1. LaScO3 (lanthanum scandate) (P2_1/m): MS1 conduction-band effective mass 0.81 m_e
2. CaAs2O6 (C2/m): optPBE-vdW cell volume per atom 15.0 Å^3/atom
3. Sb4Se3 (R-3m), uniaxial strain ε = +2% along [1-100]: optPBE-vdW calculated E_gap 0.00 eV
4. WTiN (P2/m): PBEsol+DMFT maximum PM-phase persistent d-shell moment 0.086 μ_B, maximum equal-time d-shell moment 1.508 μ_B, quasiparticle mass enhancement factor m*/mb 1.085
5. SrGaAlTe2S2 (Pnc2): mBEEF mh* (harmonic average over directions) 1.137 m_e, ΔE_mix vs. P4/nbm SrGaAlTe4 and P4/nbm SrGaAlS4 48.33 meV/atom
6. Cu3Sn (I4/mmm), at the lattice parameters of Cu3Ge: DFT-PBEsol DOS within ~0.2 eV of EF 0.203 states/eV per atom, average Fermi velocity 10.77 10⁵ m/s, unscreened plasma energy averaged over polarisation directions 8.138 eV, ab-plane unscreened plasma frequency 8.204 eV, ωp ∥ c 8.004 eV, ⟨ρλ⟩ (orientational average) 8.682 10⁻¹⁶ Ω m²
7. VInSbF6 (P3): rVV10 calculated E_gap 0.53 eV
8. Li2InAlSe4 (I-4): r2SCAN+D3(BJ) mean electronic dielectric constant ε∞ 5.010, long-wavelength index of refraction (isotropic average) 2.238, double refraction (ne − no) 0.060
9. InGaAl2Sb2As2 (Cm): DFT-r2SCAN transverse acoustic velocity vT in polycrystalline form 2.085 km s⁻¹, Debye temperature from elastic constants 247.7 K
10. Pd5Sn (C2/m), ε_biax = +3% in the (010) plane: DFT-HSE06 DOS within ~0.2 eV of EF 0.374 states/eV per atom, strain-induced change in total energy 9.051 meV/atom, ⟨σ∥⟩ (tension positive) 2.788 GPa
11. Y3GaN (Pm-3m): DFT-PBEsol DOS within ~0.4 eV of EF 0.368 states/eV per atom
12. CuAu-ordered copper aluminium diselenide: sX-LDA cell volume per atom 21.2 Å^3/atom; vs experiment: CuAlSe2 (I-42d): volume 21.54 Å³/atom (diffraction)
13. Nb3Au (Pm-3n), +3% biaxial strain in the (111) plane: DFT-r2SCAN cell volume per atom 18.1 Å^3/atom; vs experiment: unstrained Nb3Au (Pm-3n): volume 17.73 Å³/atom (diffraction)
14. Li2La4Pd3Pt3 (I4/mmm): DFT-r2SCAN DOS within ~0.4 eV of EF 0.378 states/eV per atom
15. Cs2KRbTe2 (P-4m2): HSE03+SOC bulk elastic modulus 11 GPa
16. Sc2RuNi (P4/mmm), 20 GPa: r2SCAN+rVV10 (remark: doubtful) DOS within ~0.2 eV of EF 0.364 states/eV per atom, average Fermi velocity 4.433 10⁵ m/s
17. GaB7N8 (P3m1): PET-MAD-S 1.6 (machine-learned potential) lattice thermal conductivity (κxx + κyy + κzz)/3 at 300 K 122.5 W/(m K), lattice thermal conductivity κ⊥ (normal to c) at 300 K 115.2 W/(m K), κL,c(300 K) 137.0 W/(m K), isotropic average of the lattice thermal conductivity tensor at 300 K in the absence of isotopic disorder 144.4 W/(m K)
18. anti-CdI2-type dititanium oxide: DFT (LDA) (remark: without LO-TO splitting) highest Γ-point phonon frequency 529 cm⁻¹
19. CdI2-type titanium ditelluride, under +3% shear between [1-100] and [0001]: GW (G0W0 from PBEsol) DOS within ~0.2 eV of EF 0.347 states/eV per atom, average Fermi velocity 4.175 10⁵ m/s
20. Pb2Ti3O8 (C2/m), ε_biax = +1.5% in the (010) plane: SevenNet-l3i5 (machine-learned potential) strain-induced change in total energy 2.360 meV/atom, ⟨σ∥⟩ (tension positive) 1.722 GPa
21. KZn2BSe3Cl2 (R32): r2SCAN+D3(BJ)-ATM min. optical phonon freq. at Γ (imag. as negative) -36.54 cm⁻¹, mean electronic dielectric constant ε∞ 4.177, long-wavelength index of refraction (isotropic average) 2.044, double refraction (ne − no) -0.328
22. PbO2 (lead(IV) oxide) (I4/m): r2SCAN+rVV10 calculated E_gap 0.72 eV; vs experiment: PbO2 (β, P42/mnm): optical gap 1.7 eV
23. La2O2S (Pnnm): DFT-PBEsol E_form -3.14 eV atom⁻¹; vs experiment: La2O2S (P-3m1): formation enthalpy -1724 kJ/mol (powder, average of compiled experimental values)
24. YZrN2 (C2/m): vdW-DF3-opt1 DOS within ~0.4 eV of EF 0.247 states/eV per atom